DFT results

| Formula | Space group | Case | Method | Result | experiment |
|---|---|---|---|---|---|
| LaNbO4 | I4_1/a, tetragonal | - | DFT (PBEsol) | computed direct gap E_g,dir 4.253 eV | LaNbO4 (monoclinic fergusonite, C2/c): band gap 4.35 eV (powder, UV-vis diffuse reflectance) |
| β-acetonitrile (C2H3N) | - | external pressure of 2 GPa | evGW0@r2SCAN | computed direct gap E_g,dir 10.84 eV | - |
| Ba3SeO6 | R-3 | - | HSE06 hybrid DFT | computed direct gap E_g,dir 4.792 eV | - |
| SiH3F2NOS | P-1, triclinic | external pressure of 0.5 GPa | HSE06+D3 | computed direct gap E_g,dir 7.310 eV | - |
| AuInGeS4 | I-4, tetragonal | - | TASK | computed direct gap E_g,dir 2.094 eV | - |
| Cs3Ag3As2 | R-3m, rhombohedral | - | DFT (PBEsol) | computed direct gap E_g,dir 1.443 eV | - |
| LaAlP2O6 | R-3m, rhombohedral | external pressure of 10 GPa | LC-ωPBE | computed direct gap E_g,dir 9.820 eV | - |
| RbCdCl2Br | P4/mmm, tetragonal | keeping the CsCdCl2Br lattice | evGW@r2SCAN | computed direct gap E_g,dir 4.999 eV | - |
| ordered Cd0.25Zn0.75S | I-42m, tetragonal | - | r2SCANh | computed direct gap E_g,dir 2.904 eV | Cd0.25Zn0.75S (alloy, P63mc): band gap 3.2 eV (film, optical absorption) |
| Hg2Mg3Se3Te2 | Cm | - | DFT (PBEsol) | computed direct gap E_g,dir 0.616 eV | - |
| Rb4NaLiB2P4 | Cm | on the lattice of K4NaLiB2P4 | GW (G0W0@HSE06) | computed direct gap E_g,dir 3.302 eV; median optical transition energy 6.513 eV | - |
| BaTiO3 | Amm2 | +1.5% shear strain between [010] and [100] | DD-RSH-CAM | computed direct gap E_g,dir 5.527 eV | unstrained BaTiO3 (P4mm): smallest direct gap 3.05 eV (298 K, optical absorption) |
| Mg2NiPdO6 | R3, rhombohedral | - | HSE06 hybrid DFT | computed direct gap E_g,dir 2.953 eV | - |
| C14H4Se12 | P-1, triclinic | - | HSE06+D3(BJ) | computed direct gap E_g,dir 1.791 eV | - |
| SnHfBr6 | C2/m, monoclinic | - | TASK | computed direct gap E_g,dir 3.240 eV | - |
| ordered ZnSn0.5Ge0.5N2 | Pmn2_1, orthorhombic | ε_biax = +2.25% in the (010) plane | DD-r2SCANH | computed direct gap E_g,dir 1.712 eV | - |
| C23H12F3NO6Se4 | P-1, triclinic | keeping the C23H12F3NO6S4 lattice | HSE06+D3(BJ) | computed direct gap E_g,dir 1.820 eV; hole eff. mass (directional harmonic avg.) 2.808 m₀ | - |
| rhombohedral perovskite KNbO3 | - | ε_biax = -1% in the (10-10) plane | DFT-LDA | computed direct gap E_g,dir 2.749 eV | - |
| C18H10S4 | P-1, triclinic | external pressure of 6 GPa | PBEsol+D3(BJ) | computed direct gap E_g,dir 0.627 eV | - |
| Cs2HfBr5I | I4mm, tetragonal | ε_biax = -2% in the (110) plane | sX-LDA | computed direct gap E_g,dir 3.216 eV | - |
| ordered Y3Sc0.5In0.5N4 | P2/m, monoclinic | - | HSE06 hybrid DFT | computed direct gap E_g,dir 1.472 eV; median optical transition energy 6.785 eV | - |
| ordered SnS0.75Se0.25 | Amm2, orthorhombic | - | vdW-DF3-opt2 | computed direct gap E_g,dir 0.560 eV | SnS0.75Se0.25 (alloy, orthorhombic, Pnma): smallest direct gap 1.2 eV (film, UV-Vis transmission) |
| Cs2K2Zn4Sb3P | Cm | - | HSE12 | computed direct gap E_g,dir 1.026 eV | - |
| Ag2SiS3 | P21/c | - | GW (G0W0@r2SCAN) | computed direct gap E_g,dir 2.692 eV | - |